At the r2SCAN meta-GGA level, AsHS₂(100) surface in No. 33 shows an ionization energy of 6.24 eV.

At the r2SCAN meta-GGA level, the (110) surface of MgZnPtO4 in Imma shows an E_surf of 1.68 J m⁻².

At the strained cells' levels (r²SCAN, without spin-orbit coupling) level, indium aluminum antimonide (InAlSb₂) in No. 122 (temperature: 900, bands: hse06, carriers: holes, doping: 19) shows a valence-band deformation potential of 1.6 eV.

At the r²SCAN+rVV10 level, Ag2BiCuTe4 in I-42m shows a calculated band gap of 0.00 eV.

At the r²SCAN+rVV10 level, bismuth indium selenide (Bi₃InSe₆) in No. 11 shows an elastic shear modulus of 19 GPa and a Young modulus of 48 GPa.

According to r2SCAN meta-GGA, LiTaTeO₆ in No. 163 has a cell volume per atom of 10.5 Å³ per atom.

According to r2SCAN meta-GGA, Ba₂SrTeO₆ in No. 12 has a mass density of 6.12 g/cm^3, a decomposition energy (negative if stable) of -45 meV/atom and an E_coh of 5.08 eV atom⁻¹.

According to r2SCAN meta-GGA, Ag₄HgGe₂S₇ in No. 9 has an optical permittivity ε_opt of 7.19, a lowest optical phonon frequency ω_opt(Γ) of 23 cm-1, a highest Γ-point phonon frequency including LO–TO splitting of 420 cm-1 and a largest principal static dielectric constant of 14.4.

At the HSE06 hybrid DFT level, cubic antiperovskite Mg₃AsN shows a cell volume per atom of 14.9 Å³ per atom.

At the r2SCAN meta-GGA level, LiZr2Rh3 in P-3m1 shows a r2SCAN resistivity of a square wire of width 8 nm at 300 K, including any spin-orbit correction of 31.6 micro-ohm cm, a Drude relaxation time at 300 K (r2SCAN, with any spin-orbit correction) of 26.1 fs, a resistivity due to phonon scattering at 77 K, calculated with Ziman's formula of 1.79 micro-ohm cm, a plasma frequency ωp (r²SCAN, with any spin-orbit correction) of 4.24 eV, a temperature coefficient of the phonon-limited resistivity at 300 K (r2SCAN, with any spin-orbit correction) of 0.358 % per K and a resistivity anisotropy ρ_max/ρ_min (r2SCAN, with any spin-orbit correction) of 1.03.

At the DFT (PBEsol) level, the (10-13) surface plane of lanthanum bismuth selenide (La₃Bi₂Se) in No. 164 shows an E_surf of 0.66 J m⁻².

According to DFT (PBEsol), La2YSb2 in P4/mbm has a mass density of 6.69 g/cm^3, a decomposition energy (negative if stable) of 15 meV/atom and a N(EF) of 1.29 per eV per atom.

At the r²SCAN+U level, Rh2O3(II)-type diiron trioxide shows a bulk modulus B0 of 215 GPa. In experiments on Fe2O3 (corundum type, R-3c), the bulk modulus is 219 GPa (single crystal, 300 K, single-crystal X-ray diffraction).

According to r2SCAN meta-GGA, the (20-3) surface plane of hafnium nickel phosphide (Hf₂Ni₂P₃) in No. 12 (NSP calculation) has an E_vac − EF of 3.83 eV.

According to r2SCAN meta-GGA, Hg₂SnSiP₄ in No. 82 has a mass density of 6.00 g/cm^3, a decomposition energy (negative if stable) of 16 meV/atom and an E_coh of 2.86 eV atom⁻¹.

At the r2SCAN meta-GGA level, Li2W2O7 in P-1 shows a formation enthalpy of -2.38 eV atom⁻¹.

At the a photodiode's simulation (drift-diffusion, with HSE06's gap and AMSET on r²SCAN's bands) level, kesterite Ag₂ZnSnTe₄ shows a photodiode cut-off frequency of 94.20 GHz, a bandwidth × quantum efficiency of 94.20 GHz, a saturation photocurrent density of 6066.2 A/cm² and a photodiode quantum efficiency (QE) at 630 nm of 100 %.

According to r²SCAN+U+rVV10, hafnium vanadium chloride (HfVCl₆) in No. 163 has a four-phonon scattering fraction for heat-carrying modes at 300 K from the Boltzmann transport equation with r2SCAN+U of 11.0 % and a MFP above which phonons contribute half of κL at 300 K from the Boltzmann transport equation with r²SCAN+U of 21.5 nm.

According to r2SCAN meta-GGA, the (10-1) surface of Ca2NdTaO6 in P21 has an E_surf of 1.31 J m⁻².

At the r2SCAN meta-GGA level, the Zn-In compound ZnIn₅ in No. 140 shows a magnetic moment of 0.00 μB per atom.

According to DD-r²SCANH with spin-orbit coupling, Ga2SiS in I-42d has a minimum direct energy gap less the fundamental gap with the dielectric-dependent hybrid DD-r²SCANH of 0.21 eV.

According to HSE06 hybrid DFT, TeSO₅ in No. 2 has a calculated band gap of 4.86 eV.

According to vdW-DF3-opt2, thallium lead selenide (TlPbSe₂) in No. 59 has a cell volume per atom of 28.4 Å³ per atom.

According to r2SCAN meta-GGA, the (131) surface plane of yttrium copper silicide (YCuSi₂) in No. 63 has an E_surf of 0.99 J m⁻².